Computed values

crystal, symmetry, case, method, remark, result, experimental value
Ti5C4O, R-3m, -, LDA, doubtful: it includes the strain energy of another functional's geometry, ΔHf -1.36 eV/atom, -
NdAuAl, P-62m, -, PET-OMat-S (machine-learned potential), -, ΔHf -0.75 eV/atom, -
SrCuSe2, P4/mmm, -, MS-B86bl, -, density of states within about 0.2 eV of the Fermi energy 0.285 states/eV per atom; average Fermi velocity 7.457 10⁵ m/s, -
ZrPo, P6_3/mmc, under uniaxial strain of +1.5% in the [1-100] direction, r2SCAN+SOC, -, V/N 26.3 Å³/atom, unstrained ZrPo (P63/mmc): volume 24.30 Å³/atom (diffraction)
3R-TaS2, -, under uniaxial strain of -0.5% in the [1-100] direction, rev-vdW-DF2, -, "density of states within about 0.2 eV of the Fermi energy 0.776 states/eV per atom; average Fermi velocity 2.619 10⁵ m/s; strain energy per atom 0.289 meV per atom; uniaxial stress (+ tensile, − compressive) -0.876 GPa", -
CsPdO6Cl, P312, -, r2SCAN, -, D_calc 4.429 g/cm^3; mean nearest-neighbour distance 1.866 Å; cell length a 4.883 Å; lattice constant c 6.731 Å; mean Cl-site bond distance (CN = 6) 1.688 Å, -
CuPtPd4Au2, I4/mmm, -, HSE06, -, ΔHf -0.12 eV/atom, -
Li3AsSSe3, Cm, -, MACE-MPA-0 (machine-learned potential), doubtful: a label or description may not fit the structure that was computed, energy relative to the Cm ordering with 50% unlike pairs 0.000 meV per atom, -
TiFe2Ga, Fm-3m, +1.5% biaxial strain in the (001) plane, LDA (VWN), "doubtful: the cells may differ in a second way, such as a distortion that only some of them made, so their differences needn't come from the stated change", density of states within about 0.2 eV of the Fermi energy 0.964 states/eV per atom, -
Ruddlesden-Popper Ba2SnO4, -, -, HSE06, -, calculated energy gap 4.43 eV, -
calcite-type InBO3, R-3c, -, GW (G0W0 from PBE), -, calculated energy gap 4.86 eV, band gap 5.4 eV (powder)
Be2Sn2P3Sb, C2, -, PBEsol, -, ΔHf -0.14 eV/atom, -